## NiGaSn (space group F$\bar{4}$3m)
PET-OMAD-S (machine-learned potential) results
bulk modulus K: 101 GPa

## cadmium diarsenide (space group I4$_1$22)
LDA results
calculated E$_g$: 0.25 eV
lab value: band gap = 1.0 eV (298 K)

## Cd$_6$Te$_5$Se (space group Cm), +1.5% biaxial strain in the (010) plane
PBEsol results
remark: without LO-TO splitting
maximum zone-center phonon frequency (no LO-TO splitting): 169 1/cm

## Sc$_2$Bi$_3$Sb$_3$S$_{12}$ (space group R3)
PBEsol results
one-third of the trace of the high-frequency dielectric tensor: 11.25
mean long-wavelength refractive index: 3.354

## ZrTiC (space group Pmmn)
r2SCAN+rVV10 results
remark: doubtful: it includes the strain energy of another functional's geometry
enthalpy of formation: -0.73 eV per atom

## barium tritelluride (space group P$\bar{4}$2$_1$m)
PBEsol results
calculated density: 6.543 g/cm³
average nearest-neighbor distance: 3.089 Å
cell length a: 7.876 Å
unit cell dimension c: 4.257 Å
mean bond length at the Ba site for 14-fold coordination: 3.767 Å
lab value: a = 7.915, c = 4.43 Å

## silver gallium diselenide (space group P$\bar{4}$m2)
PBEsol+D3(BJ) results
remark: without LO-TO splitting
maximum zone-center phonon frequency (no LO-TO splitting): 277 1/cm
lab value: AgGaSe2 (I-42d): highest zone-centre phonon = 252 cm⁻¹ (by infrared spectroscopy)

## ZrSn7O16 (space group P1)
r2SCAN results
atomic volume: 11.0 Å³ per atom

## GaAl$_2$BN$_4$ (space group I$\bar{4}$2m)
PBEsol results
lowest zone-centre optic mode frequency (negative when imaginary): 263.7 1/cm
one-third of the trace of the high-frequency dielectric tensor: 5.222
mean κ$_{lat}$ (T = 300 K): 75.56 W/mK
κ$_L$ perpendicular to c at 300 K: 79.78 W/mK
mean κ$_{lat}$ of the monoisotopic crystal at T = 300 K: 78.66 W/mK
mean long-wavelength refractive index: 2.285

## zirconium nitride bromide (space group P4/nmm), on the lattice of ThNBr
rVV10+U results
calculated minimum direct energy gap: 1.159 eV

## scandium monoantimonide (space group P6$_3$/mmc), at 1 GPa
r2SCAN results
(V − V$_0$)/V$_0$: -1.391 %

## ZnScAlSe3Te (space group P1), on the lattice of ZnGaAlSe3Te
PBEsol results
calculated E$_g$: 1.22 eV

## Li$_2$CaMgBr$_4$Cl$_2$ (space group P1), +2% uniaxial strain along [010]
r2SCAN results
ε$_s$: 8.8

## In2NAs (space group P-4m2)
PET-OMAD-S (machine-learned potential) results
remark: without LO-TO splitting
maximum zone-center phonon frequency (no LO-TO splitting): 466 1/cm

## theta-TaN (space group P-6m2), +1.5% biaxial strain in the (10-10) plane, other dimensions held
PET-MAD-S 1.6 (machine-learned potential) results
lowest zone-centre optic mode frequency (negative when imaginary): 451.0 1/cm

## ZrTaPt (space group P4/nmm)
MS1 results
DOS within ~0.2 eV of E$_F$: 0.740 states/eV per atom

## MgZn3Se4 (space group P-43m)
WC results
single-crystal elastic constant C44: 29.48 GPa
polycrystalline Poisson's ratio ν (Hill average): 0.321
aggregate compressional wave velocity V$_P$: 4.141 km s⁻¹
shear sound speed (polycrystalline): 2.127 km s⁻¹
Debye temperature (elastic): 246.0 K

## vanadium monophosphide (space group P$\bar{6}$m2)
PBEsol results
electron-phonon resistivity at 300 K: 23.5 micro-ohm cm

## MgHfRhGa (space group F$\bar{4}$3m)
vdW-DF2 results
atomic volume: 18.2 Å³ per atom

## InSnSb (space group P6$_3$mc), +2.4% uniaxial strain along [0001]
r2SCAN+D3(BJ) results
atomic volume: 29.5 Å³ per atom

## Ni$_2$CuAl$_3$ (space group Cmmm)
optB86b-vdW results
enthalpy of formation: -0.53 eV per atom

## TaIrAuNi (space group I$\bar{4}$m2)
r2SCAN results
calculated E$_g$: 0.00 eV

## LaAuAl (space group P-62m)
PBEsol results
bulk modulus K: 82 GPa

## ScIn$_2$S$_4$Br (space group C2/m), on the lattice of ScBi2S4Br
HSE06 results
lowest zone-centre optic mode frequency (negative when imaginary): -120.5 1/cm

## MgCd$_3$Zn$_2$Se$_6$ (space group P3m1), +1.6% biaxial strain in the (11-20) plane
PBEsol results
strain energy E$_s$: 3.425 meV/atom
average in-plane normal stress (+ tensile, − compressive): 1.340 GPa

## AgIn$_3$ (space group P4/mmm)
HSE06 results
enthalpy of formation: -0.01 eV per atom

## Nb4RuAlN2 (space group P-6m2)
HSE06 results
DOS within ~0.2 eV of E$_F$: 0.403 states/eV per atom

## MoN (space group P63/mmc)
HSE12 results
calculated E$_g$: 0.00 eV
lab value: MoN (P63mc): band gap = 0 eV (a metal, no gap)

## CsRbIBr (space group Imm2)
PET-MAD-S 1.6 (machine-learned potential) results
polycrystalline shear modulus in the Voigt-Reuss-Hill approximation: 5.08 GPa
VRH-averaged elastic modulus E: 13.05 GPa
highest Γ-point phonon frequency of the simulation cell: 87.44 1/cm
mixing enthalpy with respect to P$\bar{6}$m2 CsRbBr$_2$ and P$\bar{6}$m2 CsRbI$_2$: 8.482 meV/atom
polycrystalline Poisson's ratio ν (Hill average): 0.285
aggregate compressional wave velocity V$_P$: 2.177 km s⁻¹

## CaPtPb2O6 (space group Cmmm), +4.5% uniaxial strain along [100]
LAK results
remark: doubtful: the average over energy may be far from the value at the Fermi level itself, and can even change the other way
DOS within ~0.2 eV of E$_F$: 0.149 states/eV per atom

## MgCdGe2As4 (space group I-4), -1% uniaxial strain along [100]
PBE0 results
remark: without LO-TO splitting
maximum zone-center phonon frequency (no LO-TO splitting): 298 1/cm

## YZnAsO (space group R$\bar{3}$m), on the lattice of YZnPO
HSE06 results
calculated E$_g$: 1.55 eV
lab value: unstrained YZnAsO (P4/nmm): band gap = 1.9 eV (optical)